{"compound": "PtK2S2", "space_group": "Cmc21", "system": "at 3 GPa", "method": "r²SCAN", "static dielectric constant ε0": 7.5}
{"compound": "Ac3LuO4Se2", "space_group": "Cm", "method": "r²SCAN", "static dielectric constant ε0": 15.4}
{"compound": "ScAl3N4", "space_group": "R3m", "method": "r²SCAN", "static dielectric constant ε0": 9.5, "observed": "Al0.75Sc0.25N (wurtzite, P63mc): static permittivity = 12.5 (film, along c, impedance spectroscopy)"}
{"compound": "Zn2Sr2OSe2F2", "space_group": "I4/mmm", "method": "r²SCAN", "static dielectric constant ε0": 23.2}
{"compound": "Mg2BaSeS2", "space_group": "Immm", "method": "r²SCAN", "static dielectric constant ε0": 14.4}
{"compound": "KGeO6I", "space_group": "P312", "system": "+2.4% uniaxial strain along [1-100]", "method": "PBEsol", "static dielectric constant ε0": 7.7}
{"compound": "Al5ScN6", "space_group": "P31m", "method": "PBEsol", "static dielectric constant ε0": 10.0}
{"compound": "Al2BiLaO6", "space_group": "R3", "system": "+3% biaxial strain in the (0001) plane", "method": "PBEsol", "static dielectric constant ε0": 57.4}
{"compound": "AlCuSTe", "space_group": "I212121", "method": "r²SCAN", "remark": "doubtful", "static dielectric constant ε0": 9.4}
{"compound": "triclinic magnesium pyrovanadate", "system": "-0.8% uniaxial strain along [100]", "method": "r²SCAN", "static dielectric constant ε0": 11.8, "observed": "unstrained Mg2V2O7 (P-1): static permittivity = 10.5 (polycrystal, microwave dielectric measurement)"}
{"compound": "NaGeAs", "space_group": "R3m", "method": "PBEsol", "remark": "doubtful", "static dielectric constant ε0": 16.6}
{"compound": "α-lithium oxide", "system": "+1.6% biaxial strain in the (110) plane", "method": "r²SCAN", "static dielectric constant ε0": 7.3, "observed": "unstrained Li2O (Fm-3m): static permittivity = 8.8 (polycrystal, 298 K)"}
{"compound": "BiTaO5", "space_group": "C2/c", "method": "PBEsol", "remark": "doubtful", "static dielectric constant ε0": 9.9}
{"compound": "MoY6O12", "space_group": "R-3", "system": "+3% shear strain between [11-20] and [1-100]", "method": "PBEsol", "static dielectric constant ε0": 28.0}
{"compound": "Al5P2AsSb2", "space_group": "R3m", "method": "PBEsol", "remark": "doubtful", "static dielectric constant ε0": 12.2}
{"compound": "BiRbTe2", "space_group": "R-3m", "method": "PBEsol", "remark": "doubtful", "static dielectric constant ε0": 28.2}
{"compound": "TaNaLi2S4", "space_group": "P-42m", "method": "PBEsol", "static dielectric constant ε0": 3.8}
{"compound": "La2BaO4", "space_group": "Fd-3m", "method": "r²SCAN", "static dielectric constant ε0": 18.3}
{"compound": "LiRbTeCl6", "space_group": "P312", "method": "r²SCAN", "static dielectric constant ε0": 8.7}
{"compound": "zinc blende ZnTe", "system": "+4.5% shear strain between [110] and [001]", "method": "PBEsol", "remark": "doubtful", "static dielectric constant ε0": 11.6, "observed": "unstrained ZnTe (zincblende, F-43m): static permittivity = 10.1 (single crystal)"}
{"compound": "GaN (gallium nitride)", "space_group": "R3m", "method": "r²SCAN", "static dielectric constant ε0": 9.9, "observed": "GaN (P63mc): static permittivity = 9 (300 K)"}
{"compound": "FrBe2BO3F2", "space_group": "R32", "system": "-2% biaxial strain in the (0001) plane", "method": "PBEsol", "static dielectric constant ε0": 5.4}
{"compound": "ScRbTe2", "space_group": "R-3m", "system": "-0.5% uniaxial strain along [1-100]", "method": "r²SCAN", "static dielectric constant ε0": 13.8}
{"compound": "MoInO4F", "space_group": "C2/m", "system": "-1.5% uniaxial strain along [001]", "method": "PBEsol", "static dielectric constant ε0": 6.2}